First-principles data

At the WC level, In2GaAlO6 (space group Cm) (remark: doubtful: it includes the strain energy of another functional's geometry) shows an E_form of -1.93 eV per atom.
According to SevenNet-0 (machine-learned potential), Hf2SnSiO8 (space group I-4m2) has an E_form of -2.78 eV per atom.
According to SevenNet-0 (machine-learned potential), Ti3MoSi2C6 (space group C2) (under biaxial strain of +1% in the (001) plane) has an elastic strain energy of 1.242 meV per atom and a mean in-plane normal stress in the tension-positive convention of 1.649 GPa.
According to PBE+D3(BJ), ScTl2P2As (space group P-6m2) has an average volume per atom of 28.1 A^3/atom.
At the PBEsol level, In4GaN5 (space group R-3m) (remark: doubtful: the gap is so narrow that the bands may be inverted) shows a conduction-band effective mass of 0.08 m_0.
At the PET-OMat-S (machine-learned potential) level, Cu3Se2Te (space group P3m1) (under biaxial strain of +3% in the (0001) plane) shows an average volume per atom of 22.3 A^3/atom.
At the vdW-DF level, LaSbN2I2 (space group Pmm2) (at 1 GPa) (remark: doubtful) shows a density of states within about 0.2 eV of the Fermi energy of 0.499 states/eV per atom.
According to PET-OMat-S (machine-learned potential), CeZn5 (space group P6/mmm) has an average volume per atom of 17.8 A^3/atom. As measured, it has a volume of 18.06 Å³/atom (diffraction).
At the PBE level, orthorhombic nickel monosilicide (space group Pnma) (strained +3.38% in shear between [100] and [010]) shows a density of states within about 0.2 eV of the Fermi energy of 0.289 states/eV per atom, an elastic strain energy of 5.474 meV per atom and a shear stress component of 4.238 GPa.
According to PBE, MnFeSe2 (space group P-3m1) (-2.4% uniaxial strain along [0001]) has an average Poisson strain of 0.721 %.
At the PBE level, ZnNiCo4S8 (space group F-43m) shows a density of 4.794 g/cc, an average nearest-neighbor distance of 2.242 angstrom, an a-axis length of 9.487 angstrom and a Ni-site bond length averaged over the 4 nearest neighbours of 2.222 angstrom.
According to MACE-MPA-0 (machine-learned potential), tetragonal tungstia (space group P4/ncc) (under biaxial strain of +3.6% in the (001) plane) (remark: doubtful) has an average volume per atom of 15.2 A^3/atom. In the lab, unstrained WO3 (P4/ncc) shows a volume of 13.74 Å³/atom (diffraction).
According to HSE06, ordered Sc0.5In0.5N (space group P4/mmm) (+1.2% uniaxial strain parallel to [110]) has a theoretical lowest direct bandgap of 1.778 eV.
At the PBEsol level, KLiNb2O6 (space group C2) (under biaxial strain of +2.4% in the (001) plane) (remark: doubtful) shows a conduction-band effective mass of 3.01 m_0.
According to SevenNet-0 (machine-learned potential), BiPb2TaO6 (space group Fm-3m) has an average volume per atom of 16.0 A^3/atom.
According to PET-OMat-S (machine-learned potential), FeNi2 (space group I4/mmm) has an E_form of -0.05 eV per atom.
According to PBEsol, CdZnSnO4 (space group Imma) (under biaxial strain of +0.8% in the (010) plane) has an elastic strain energy of 0.959 meV per atom and a mean in-plane normal stress in the tension-positive convention of 1.711 GPa.
According to PBEsol, HfWO5 (space group Pmc21) has a conduction-band effective mass of 1.71 m_0.
At the PBE level, TiSi2NbC4 (space group P3m1) (under biaxial strain of -0.8% in the (0001) plane) shows a density of states within about 0.2 eV of the Fermi energy of 0.319 states/eV per atom.
At the PBE level, CdZnTe2 (space group P-4m2) (+1.6% uniaxial strain along [001], other dimensions held) shows a reciprocal of the direction-averaged inverse hole effective mass of 0.142 m_0, an elastic strain energy of 1.151 meV per atom and a σ (uniaxial, tension positive) of 0.856 GPa.
At the PBE+D3(BJ) level, SnPtS4 (space group C2/m) (under biaxial strain of +1.5% in the (001) plane) shows an average volume per atom of 20.9 A^3/atom.
At the PBE level, LaAlTa2O8 (space group C2) ((100)-plane biaxial strain: +2%, cell clamped out of plane) shows an average nearest-neighbor distance of 1.946 angstrom, a min. Ta–1NN distance of 1.932 angstrom and a d_max from Ta to its first coordination shell of 2.086 angstrom.
At the PBEsol level, rosiaite (lead metaantimonate) shows an ε_s of 16.2.
According to PBEsol, HfSnTe4 (space group P4/mmm) (at 1 GPa) has a density of states within about 0.2 eV of the Fermi energy of 0.621 states/eV per atom.